r2SCAN meta-GGA gives VFeCo4Ga2 in I41/amd a formation enthalpy of -0.3 eV per atom.

r2SCAN+rVV10 predicts that PbPo in Fm-3m, #225 has an atomic volume of 36 Å^3/atom. Experimentally, it has a volume of 35.77 Å³/atom (diffraction).

r2SCAN meta-GGA gives Sr₂LaTi₃O₉ in P-3c1, #165 a mass density of 5.55 g/cc, a formation energy ΔEcp relative to the most competing phases of -3 meV per atom, an E_coh per atom of 6.65 eV per atom and a density of states at the Fermi level of 0.26 per eV per atom.

HSE06 hybrid DFT gives LiIn₂GaF₆ in Fm-3m, #225 a calculated band gap of 3.8 eV.

r2SCAN+rVV10 predicts that Mo₃B₂S₉ in P-62m, #189 has an atomic volume of 18 Å^3/atom.

r2SCAN+rVV10 gives Hg3Zn3Se2S4 in P-4m2 a net spin moment of 0.0 μ_B/atom.

r2SCAN+rVV10 predicts that Ba4PbBi3O12 in R-3 has a formation enthalpy of -2.1 eV per atom.

G₀W₀@r2SCAN predicts that Ba₃Sn₂O₅S₂ in I4/mmm, #139 has a G0W0 onset of fast impact ionisation for electrons of 11.0 eV, a calculated Eg (G0W0, as used in the ionization rates) of 2.11 eV, a G0W0 onset of fast hole-initiated impact ionisation of 5.6 eV and a G0W0 electron lifetime at 15 eV above the CBM of 1.63 fs.

Boltzmann equation in r2SCAN+U predicts that Cu4O3 in I41/amd has a relative contribution of phonon coherences to the lattice thermal conductivity at 300 K (BTE, r2SCAN+U) of 2.40 % and a r2SCAN+U BTE mode-averaged phonon linewidth normalized by frequency at 300 K of 1.01 %.

r2SCAN meta-GGA predicts that MnNiSn in Cmcm, #63 has a calculated band gap of 0.0 eV.

HSE06 hybrid DFT predicts that MgAgSb in I-4c2 (temperature: 300) has a fraction of the scattering of heat-carrying phonons arising from four-phonon (4ph) processes in an HSE06 Boltzmann transport calculation at 300 K of 23.4 % and a phonon mean free path at 50% cumulative lattice thermal conductivity at 300 K (BTE, HSE06) of 10.0 nm.

r2SCAN meta-GGA predicts that the (105) surface of KLa2Sc2Ru2As2O5 in I4/mmm has a specific surface energy of 1.2 J m⁻².

r2SCAN+rVV10 predicts that ordered Zr₀.₅Ti₀.₅Te₃ in Pm, #6 has a mass density of 6.61 g/cc, a formation energy ΔEcp relative to the most competing phases of 34 meV per atom, an E_coh per atom of 3.94 eV per atom and a density of states at the Fermi level of 0.26 per eV per atom.

r2SCAN with independent particles and HSE06's gap, where absorption reaches 1 per μm predicts that TaW₅ReS₂₂ in P1, #1 (remark: by direct transitions alone, 0.47 eV above the indirect gap) has an absorption onset (α = 1 μm⁻¹) of 2.40 eV.

r2SCAN meta-GGA gives LiBe₂BO₄ in Pc, #7 a formation enthalpy of -2.7 eV per atom.

r2SCAN meta-GGA gives CaDyTiNbO₄N₂ in Pm, #6 a mass density of 6.08 g/cc and a formation energy ΔEcp relative to the most competing phases of 38 meV per atom.